Computed values

With optB86b-vdW+U, we obtain for Eu4Sb2O (I4/mmm) a calculated band gap of 0.0 eV.
With HSE06, we obtain for wolframite-type ScNbO4 (P2/c) (+3% biaxial strain in the (001) plane, other dimensions held) a calculated band gap of 5.0 eV. Experimentally, ScNbO4 (P2/c) has an optical gap of 4.8 eV (from a fit with excitons, not a Tauc plot, at room temperature, by diffuse reflectance, on a powder).
Calculations on Ti₃W₃Ge₂Si (P6̄2m, hexagonal) with HSE06 yield a calculated band gap of 0.0 eV.
With HSEsol+SOC, we obtain for PtF₄ (Fdd2, orthorhombic) a calculated band gap of 3.2 eV.
Calculations on YCu5Sb (P4/mmm) with sX-LDA yield a calculated band gap of 0.0 eV.
With revM06, we obtain for RbBiO₂ (C2/c, monoclinic) a calculated band gap of 4.8 eV.
With r²SCAN, we obtain for Sc₄In₂N (I4/mmm, tetragonal) a calculated band gap of 0.0 eV.
Calculations on Ga2AlN2P (P3m1) with MS-PBEl yield a calculated band gap of 0.0 eV.
Calculations on LiInS₂ (P4̄m2, tetragonal) with r²SCAN yield a calculated band gap of 2.4 eV. Measurements on LiInS2 (Pna21) find a band gap of 3.6 eV.
With HSE06+D3(BJ), we obtain for ZrSn₂S₆ (C2/m, monoclinic) a calculated band gap of 1.3 eV.
Calculations on ScIrRhGa (I-4m2) with PBEsol+DMFT yield a calculated band gap of 0.0 eV.
Calculations on LaScNi₂Ga₂ (P3̄m1, trigonal) (on the lattice of LaScNi2Sn2) with HISS+SOC yield a calculated band gap of 0.0 eV.